Calculated properties

Experimentally, unstrained BAs (F-43m) has a volume of 13.63 Å³/atom (diffraction). When zinc-blende BAs (+0.5% isotropic strain within the (001) plane) is calculated with GFN1-xTB (tight binding), the average volume per atom is 13.1 Å³ per atom.
We ran DFT-PBEsol on TiVGe₂ (space group Pmmm, #47) (at a pressure of 6 GPa) and found that its N(E) within ~0.2 eV of E_F is 0.696 states/eV per atom.
We ran DFT-PBE on Rb₂Te (space group P6₃/mmc, #194) (at a pressure of 1.5 GPa) and found that its electron band mass is 0.24 m₀.
We ran vdW-DF-C09 on HfZrN₂ (space group P-6m2, #187) (+2.25% isotropic strain within the (10-10) plane) and found that its computed band-gap energy is 0.00 eV.
We ran PET-OMat-S (machine-learned potential) on Zn₂HgTe₃ (space group Imm2, #44) and found that its formation energy per atom is -0.36 eV per atom.
When Co2PtNi2 (space group R3m) is calculated with EAM (force field), the polycrystalline shear modulus in the Voigt-Reuss-Hill approximation is 60.90 GPa, the aggregate Young's modulus Y (VRH) is 164.1 GPa, the C11 is 278.8 GPa, the C12 is 140.3 GPa, the C13 is 119.9 GPa and the C33 is 297.9 GPa.
We ran PET-MAD-S 1.6 (machine-learned potential) on Zn₆STe₅ (space group P-4m2, #115) and found that its polycrystalline shear modulus in the Voigt-Reuss-Hill approximation is 25.60 GPa, its aggregate Young's modulus Y (VRH) is 65.68 GPa, its C11 is 90.20 GPa, its C12 is 21.27 GPa, its C13 is 39.83 GPa and its C33 is 71.53 GPa.
When HfZrTi₂N₄ (space group R3m, #160) is calculated with PET-OMAD-S (machine-learned potential), the formation energy per atom is -1.93 eV per atom.
When CaSnTi2O6 (space group Pmm2) is calculated with r2SCAN+rVV10 (remark: doubtful), the electron band mass is 1.13 m₀.
We ran DFT-PBE on Au₄Ga₄Se₆TeS (space group Amm2, #38) (using the In₄Ga₄Se₆TeS cell parameters) and found that its mean NN distance is 2.512 Å and its mean distance between the gold site and the 10 closest atoms is 3.329 Å.
We ran PET-OMat-S (machine-learned potential) on Nb₂Cr₂CN (space group P4mm, #99) and found that its bulk modulus B is 252 GPa.
Experiment gives BN (hexagonal (h-BN), P63/mmc) a smallest direct gap of 6.4 eV (film, 300 K, photocurrent spectroscopy). We ran DFT-HSE06 on h-BN and found that its computed minimum direct energy gap is 4.767 eV.